Calculated properties

When tetragonal LaIn₆ in P4/nbm is calculated with PBEsol, the formation enthalpy is -0.27 eV atom⁻¹. Experimentally, HfO2 (P21/c) has a volume of 11.53 Å³/atom (diffraction). We ran PBE on rutile hafnium dioxide and found that its mean atomic volume is 12.5 Å^3/atom. When the tetragonal ordered Ba₀.₅Sr₀.₅O(110) surface in P4/mmm (13.6-Å-thick slab) is calculated with HSE06@PBE, the ionization potential is 4.26 eV. When neutral V_O (3-fold site) in rhombohedral ordered In₀.₅Ga₀.₅AlO₃ in R3 (supercell size: 40 atoms, reference: pure elements) is calculated with SevenNet-0 (machine-learned potential), the E_f is 5.02 eV. We ran PBE+D3 on the monoclinic Au₄Ag(001) surface in C2/m (12.3-Å-thick slab) and found that its DOS within ~0.2 eV of EF is 0.289 states/eV per atom. In the lab, K2PtBr6 (Fm-3m) shows a formation enthalpy of -1.1901 eV/atom (single crystal, 298 K). We ran PBE on vacancy-ordered double perovskite potassium bromoplatinate in Fm3̄m and found that its formation enthalpy is -1.09 eV atom⁻¹. When monoclinic ordered Ga₀.₅Al₀.₅Sb₀.₂₅As₀.₇₅ in Cm is calculated with SevenNet-0+D3(BJ) (machine-learned potential), the Hill shear modulus is 23.67 GPa, the Young's modulus E in the Hill approximation is 62.94 GPa, the highest Γ-point phonon frequency of the simulation cell is 317.0 cm⁻¹ and the formation energy referenced to the Cm phases of GaAlSb₂ and GaAlAs₂ is 2.326 meV per atom. When rhombohedral Sc₃GaO₆ in R3 is calculated with PBE (remark: doubtful: it includes the strain energy of another functional's geometry), the formation energy referenced to the R3̄ phases of Ga₂O₃ and Sc₂O₃ is 11.93 meV per atom.